Calculated properties

1. Li2TaNbO6 [No. 148]: r²SCAN atomic volume 10.6 Å^3/atom
2. cubic CaVO3 [Pm-3m]: PBE atomic volume 11.0 Å^3/atom
3. NaCl-type BAs: revTPSS atomic volume 11.9 Å^3/atom [observed: BAs (F-43m): volume 13.63 Å³/atom (diffraction)]
4. BN [P-6m2], +2% biaxial strain in the (0001) plane: LDA atomic volume 8.9 Å^3/atom [observed: unstrained BN (F-43m): volume 5.91 Å³/atom (diffraction)]